Crystal	Symmetry	Case	Functional	Remark	Result	experimental value
GaAlPBi	No. 46	-	PET-OMat-S (machine-learned potential)	-	B0 51 GPa	-
Sb2AlGaN4	Pm	-	DFT (PBE)	-	calculated lowest direct bandgap 0.759 eV	-
MgCd5S3Se3	Pm	-	DFT (PBE)	-	volume per atom 28 Å³ per atom	-
rock-salt YSe	No. 225	-	DFT (PBE)	without LO-TO splitting	highest Γ-point phonon frequency 200 1/cm	-
Mg₂ScNbO₆	No. 123	-	DFT (PBEsol)	-	calculated lowest direct bandgap 1.694 eV	-
ordered Al₀.₇₅Ga₀.₂₅N	No. 221	at 9 GPa	LDA (VWN)	-	calculated band gap Eg 1.9 eV	Al0.75Ga0.25N (alloy, wurtzite, P63mc): band gap = 5.25 eV (film, 300 K, deep-UV photoluminescence)
Zr₃Ge₃N₈	No. 174	-	r2SCAN meta-GGA	-	average electron effective mass 0.35 m_e	-
YScB₂O₆	No. 148	under biaxial strain of +2% in the (0001) plane	DFT-LDA	-	mh* (harmonic average over directions) 1.590 m_e; strain energy per atom 7.933 meV per atom; mean in-plane normal stress in the tension-positive convention 6.043 GPa	-
Mo₃VS₈	No. 25	under biaxial strain of -0.5% in the (010) plane	GFN1-xTB (tight binding)	doubtful: it relaxed to a cell whose proportions differ from the given one's by over 8%	volume per atom 17 Å³ per atom	-
ordered Al₀.₄Sc₀.₆N	No. 12	-	DFT (PBEsol)	-	mh* (harmonic average over directions) 0.418 m_e	-
BaSrHfSnO₆	No. 129	-	DFT (PBEsol)	-	volume per atom 14 Å³ per atom	-
CuAlO₂	No. 156	-	DFT (PBEsol)	doubtful	D(E) averaged from about 0.2 eV below to about 0.2 eV above EF 0.238 states/eV per atom	-
Ni₃Cu₃Sn₂	No. 25	under biaxial strain of +0.5% in the (001) plane	MACE-MPA-0 (machine-learned potential)	-	strain energy per atom 0.398 meV per atom; mean in-plane normal stress in the tension-positive convention 0.933 GPa	-
Sb₂Sr₂CdFe₂O₈	No. 139	-	HSE06 hybrid DFT	-	calculated band gap Eg 0.0 eV	-
PdZnPb2O6	R3	-	SevenNet-0 (machine-learned potential)	without LO-TO splitting	highest Γ-point phonon frequency 467 1/cm	-
SrPtSb	No. 187	-	DFT (PBE)	without LO-TO splitting	highest Γ-point phonon frequency 181 1/cm	-